Simulation summary

Compound & Space group & Theory & Mean atomic volume [Å³/atom] & observed \\
\hline
orthorhombic MnCaCl4 & Fdd2, no. 43 & r²SCAN+U & 25.3 & - \\
hexagonal LiZnP & P6$_{3}$mc & r2SCAN meta-GGA & 15.0 & LiZnP (F-43m): volume 16.08 Å³/atom (diffraction) \\
hexagonal Ti$_{4}$TaN$_{5}$ & P$\bar{6}$m2 & r2SCAN meta-GGA & 9.8 & - \\
trigonal Eu$_{2}$MgF$_{6}$ & P$\bar{3}$m1 & r2SCAN meta-GGA & 12.6 & - \\
rhombohedral SnGeSeS & R3m & r2SCAN meta-GGA & 26.3 & - \\
InSb & P42/mnm & r2SCAN meta-GGA & 37.2 & InSb (F-43m): volume 33.98 Å³/atom (diffraction) \\
MnGe4Te5 & Cm & r2SCAN meta-GGA & 27.0 & - \\
hexagonal LiFe$_{6}$Ge$_{6}$ & P6/mmm & r2SCAN meta-GGA & 13.6 & volume 13.64 Å³/atom (diffraction) \\